Simulation summary

Within LAK, MgSn3O4 in P4mm (remark: doubtful: it includes the strain energy of another functional's geometry) is found to have a ΔEf of -1.72 eV atom⁻¹.
Within r2SCAN, Ag6ZnSi in Pmm2, no. 25 (biaxial ε∥ = +1.5%, (001) plane) is found to have an electronic DOS in a window of about ±0.2 eV centered on the Fermi energy of 0.233 states/eV per atom, an energy difference ΔE with respect to the unstrained lattice of 3.393 meV/atom and an avg. in-plane stress (+ = tension) of 2.145 GPa.
fluorite-type AuGa2 was studied in LDA (VWN)+SOC, where its electronic DOS in a window of about ±0.2 eV centered on the Fermi energy equals 0.314 states/eV per atom and its Fermi velocity averaged over the Fermi surface equals 10.67 10⁵ m/s.
Within PBE+D3(BJ), Ag2PbSiO4 in Pmmm is found to have a ΔEf of -0.81 eV atom⁻¹.
Within MACE-MPA-0 (machine-learned potential), L10 CoPd (biaxial ε∥ = +1%, (001) plane) is found to have a V/N of 13.5 Å3/atom.
ordered Sn0.5Si0.5S2 in I-4, no. 82 was studied in PET-OMat-S (machine-learned potential), where its min. optical phonon freq. at Γ (imag. as negative) equals 83.40 1/cm.
Within HSEsol, rock-salt InN in Fm-3m (on the lattice of ScN) is found to have a calculated band gap of 2.03 eV. As measured, unstrained InN (phase not stated) has a band gap of 0.7 eV (approximate, revised value).
YLuO3 in P63/mmc, no. 194 was studied in MS2 (remark: doubtful: it includes the strain energy of another functional's geometry), where its ΔEf equals -3.76 eV atom⁻¹.
ordered HgSe0.25Te0.75 in R3m, no. 160 (biaxial ε∥ = -3%, (0001) plane) was studied in MACE-MPA-0 (machine-learned potential), where its V/N equals 34.2 Å3/atom.
Within PBE+D3, GaBP2 in R3m, no. 160 is found to have a me* of 0.32 m_0.
Within PBE, hcp zirconium is found to have a V/N of 23.4 Å3/atom. Experimentally, Zr (P63/mmc) has a volume of 23.28 Å³/atom (diffraction).
Within optB88-vdW, NiWO4 in Cmmm (spins ferromagnetic) is found to have a magnetic moment of 0.27 Bohr magnetons per atom.
Within PET-OMat-S (machine-learned potential), TiIn3O6 in R3, no. 146 is found to have a stiffness matrix element C44 of 50.70 GPa, a ν_VRH of 0.322, a polycrystalline longitudinal elastic wave velocity vl of 5.716 km s⁻¹, a polycrystalline transverse sound velocity of 2.926 km s⁻¹ and a Debye temperature from elastic wave velocities of 416.7 K.
SrCaPb2O6 in P4/mmm, no. 123 was studied in PBEsol (remark: doubtful: it includes the strain energy of another functional's geometry), where its ΔEf equals -1.60 eV atom⁻¹.
Within PBEsol, Ni5AuZn6 in Pmmm, no. 47 (ε_[100] = -1%, uniaxial) is found to have a maximum distance from Zn to its first-shell neighbors of 2.897 angstrom and a mean transverse normal strain of 0.427 %.
Within WC, RuCuAl4 in P21/m, no. 11 is found to have an electronic DOS in a window of about ±0.4 eV centered on the Fermi energy of 0.408 states/eV per atom.